Simulation summary

DFT (r2SCAN) predicts that monoclinic La4NiIr3 in Pm has a ρ of 8.382 g cm⁻³, a mean nearest-neighbor separation of 2.736 Å, a length of lattice vector a of 7.394 Å, a b-axis lattice constant of 4.262 Å, a c-axis lattice parameter of 7.860 Å and a cell angle beta (conventional cell) of 107.7 °.

DFT (r2SCAN) predicts that tetragonal Ta4Mo in I4/m has a ρ of 15.53 g cm⁻³, a mean nearest-neighbor separation of 2.765 Å, a length of lattice vector a of 7.357 Å, a c-axis lattice parameter of 3.238 Å and an average of the 14 shortest interatomic distances from the Ta site of 3.028 Å.

hybrid DFT (HSE06) predicts that monoclinic Tl2ThSnS4 in P2/m has a ρ of 6.513 g cm⁻³, a mean nearest-neighbor separation of 2.916 Å, a length of lattice vector a of 7.294 Å, a b-axis lattice constant of 4.195 Å, a c-axis lattice parameter of 7.766 Å and a cell angle beta (conventional cell) of 107.7 °.

DFT (r2SCAN) predicts that tetragonal TiAlC in P4/nmm has a ρ of 3.951 g cm⁻³, a mean nearest-neighbor separation of 2.006 Å, a length of lattice vector a of 3.099 Å, a c-axis lattice parameter of 7.605 Å and an average of the 5 shortest interatomic distances from the Ti site of 2.167 Å.

DFT (r2SCAN) predicts that tetragonal Mg3CuZn2 in P4/mmm has a ρ of 4.453 g cm⁻³, a mean nearest-neighbor separation of 2.767 Å, a length of lattice vector a of 3.118 Å, a c-axis lattice parameter of 10.25 Å and an average of the 8 shortest interatomic distances from the Cu site of 2.701 Å.

DFT (r2SCAN) gives K2PtO2 in Cmc21 a ρ of 6.055 g cm⁻³, a mean nearest-neighbor separation of 2.288 Å, a length of lattice vector a of 3.191 Å, a b-axis lattice constant of 11.03 Å, a c-axis lattice parameter of 9.518 Å and an average of the 2 shortest interatomic distances from the O site of 2.063 Å.

When ZrSiO4 (I41/a) is measured, the density is 5.16 g/cm³ (reidite, scheelite type) and a = 4.776, c = 10.62 Å (diffraction). DFT (PBEsol) gives reidite (zirconium silicate) a ρ of 5.181 g cm⁻³, a mean nearest-neighbor separation of 1.740 Å, a length of lattice vector a of 4.739 Å, a c-axis lattice parameter of 10.46 Å and an average bond length from Si to its 4 closest atoms of 1.660 Å.

DFT (r2SCAN) predicts that tetragonal SrMg3S4 in P4/mmm has a ρ of 2.919 g cm⁻³, a mean nearest-neighbor separation of 2.571 Å, a length of lattice vector a of 3.915 Å, a c-axis lattice parameter of 10.72 Å and an average of the 6 shortest interatomic distances from the Mg site of 2.717 Å.

r²SCAN+D3(BJ) gives trigonal GeSn2S5Se in P3m1 a ρ of 4.512 g cm⁻³, a mean nearest-neighbor separation of 2.537 Å, a length of lattice vector a of 3.608 Å, a c-axis lattice parameter of 17.93 Å and an average of the 6 shortest interatomic distances from the Ge site of 2.514 Å.

DFT (r2SCAN) gives orthorhombic ordered Ba0.25Ca0.75Te in Cmmm a ρ of 4.507 g cm⁻³, a mean nearest-neighbor separation of 3.226 Å, a length of lattice vector a of 9.296 Å, a b-axis lattice constant of 13.13 Å, a c-axis lattice parameter of 4.637 Å and an average of the 6 shortest interatomic distances from the Te site of 3.284 Å.

DFT (r2SCAN) gives orthorhombic Ca2Zn4B4ON in Cmmm a ρ of 4.726 g cm⁻³, a mean nearest-neighbor separation of 1.886 Å, a length of lattice vector a of 5.160 Å, a b-axis lattice constant of 10.93 Å, a c-axis lattice parameter of 5.169 Å and an average of the 4 shortest interatomic distances from the Zn site of 2.242 Å.

DFT (r2SCAN) gives tetragonal ZrCuAl5 in P4/mmm a ρ of 4.147 g cm⁻³, a mean nearest-neighbor separation of 2.598 Å, a length of lattice vector a of 4.125 Å, a c-axis lattice parameter of 6.817 Å and an average of the 8 shortest interatomic distances from the Cu site of 2.479 Å.

DFT (r2SCAN) gives K2ThSnSe2S2 in P2/m a ρ of 4.518 g cm⁻³, a mean nearest-neighbor separation of 2.953 Å, a length of lattice vector a of 7.475 Å, a b-axis lattice constant of 4.321 Å, a c-axis lattice parameter of 7.804 Å and a cell angle beta (conventional cell) of 108.4 °.

DFT (r2SCAN) gives LaYCoNiSe6 in R3 a ρ of 6.525 g cm⁻³, a mean nearest-neighbor separation of 2.538 Å, a length of lattice vector a of 7.130 Å, a c-axis lattice parameter of 14.21 Å, an average bond length from La to its 11 closest atoms of 3.209 Å and an average bond length from Y to its 11 closest atoms of 3.167 Å.

DFT (r2SCAN) predicts that NbAl in P63/mmc has a ρ of 5.767 g cm⁻³, a mean nearest-neighbor separation of 2.870 Å, a length of lattice vector a of 2.932 Å, a c-axis lattice parameter of 9.271 Å and an average of the 12 shortest interatomic distances from the Nb site of 2.901 Å.

DFT (r2SCAN) gives tetragonal Ti4CN2 in I-4m2 a ρ of 4.992 g cm⁻³, a mean nearest-neighbor separation of 2.073 Å, a length of lattice vector a of 4.236 Å, a c-axis lattice parameter of 8.582 Å and an average distance from the Ti site to its first coordination shell of 2.114 Å.

hybrid DFT (HSE06) predicts that rhombohedral Mn3ZnS2Te2 in R3m (remark: not the ground state) has a ρ of 4.276 g cm⁻³, a mean nearest-neighbor separation of 2.497 Å, a length of lattice vector a of 4.222 Å, a c-axis lattice parameter of 41.47 Å and an average of the 4 shortest interatomic distances from the Mn site of 2.606 Å.

hybrid DFT (HSE06) predicts that cubic antiperovskite Mg3NAs has a ρ of 3.632 g cm⁻³, a mean nearest-neighbor separation of 2.273 Å, a length of lattice vector a of 4.198 Å and an average of the 12 shortest interatomic distances from the As site of 2.969 Å.

DFT (r2SCAN) gives orthorhombic Ti2NbIr in Ama2 a ρ of 9.855 g cm⁻³, a mean nearest-neighbor separation of 2.588 Å, a length of lattice vector a of 5.094 Å, a b-axis lattice constant of 7.112 Å, a c-axis lattice parameter of 7.085 Å and an average of the 14 shortest interatomic distances from the Ti site of 2.930 Å.

DFT (r2SCAN) gives InGaAl2Sb4 in P3m1 a ρ of 4.909 g cm⁻³, a mean nearest-neighbor separation of 2.690 Å, a length of lattice vector a of 4.410 Å, a c-axis lattice parameter of 14.57 Å and an average of the 4 shortest interatomic distances from the Sb site of 2.712 Å.

DFT (r2SCAN) gives rhombohedral Na2SiTeO6 in R3 a ρ of 4.348 g cm⁻³, a mean nearest-neighbor separation of 1.911 Å, a length of lattice vector a of 4.982 Å, a c-axis lattice parameter of 15.87 Å and an average distance from the Na site to its first coordination shell of 2.332 Å.

DFT (r2SCAN) gives monoclinic Ga3AlSbN3 in Pm a ρ of 5.274 g cm⁻³, a mean nearest-neighbor separation of 1.996 Å, a length of lattice vector a of 5.186 Å, a b-axis lattice constant of 3.251 Å, a c-axis lattice parameter of 7.469 Å and a cell angle beta (conventional cell) of 90.95 °.

DFT (PBEsol) gives monoclinic CaIn4Sb2 in C2/m a ρ of 6.719 g cm⁻³, a mean nearest-neighbor separation of 3.167 Å, a length of lattice vector a of 10.88 Å, a b-axis lattice constant of 4.154 Å, a c-axis lattice parameter of 8.277 Å and a cell angle beta (conventional cell) of 101.1 °.

DFT (r2SCAN) gives orthorhombic W2AuPd3 in Pmm2 a ρ of 16.07 g cm⁻³, a mean nearest-neighbor separation of 2.704 Å, a length of lattice vector a of 2.769 Å, a b-axis lattice constant of 3.999 Å, a c-axis lattice parameter of 8.245 Å and an average of the 12 shortest interatomic distances from the Au site of 2.803 Å.